Simulation summary

ReSSe in P3m1 | r2SCAN+D3(BJ) | theoretical bandgap energy 0.00 eV [experiment: ReSSe (alloy, P-1): optical gap 1.39 eV (exciton peak in optical absorption)]
tetragonal Sr2TaO4 in I4/mmm, under uniaxial strain of +3% in the [100] direction | HSE06 | theoretical bandgap energy 0.00 eV
tetragonal UAu2Si2 in P4/nmm | mBEEF (remark: not the ground state) | theoretical bandgap energy 0.00 eV [experiment: UAu2Si2 (I4/mmm): band gap 0 eV (a metal, no gap)]
cubic In2Ge2O7 in Fd-3m, under uniaxial strain of +2.4% in the [110] direction | HSE06 | theoretical bandgap energy 3.08 eV [experiment: unstrained In2Ge2O7 (C2/m): band gap 4.43 eV]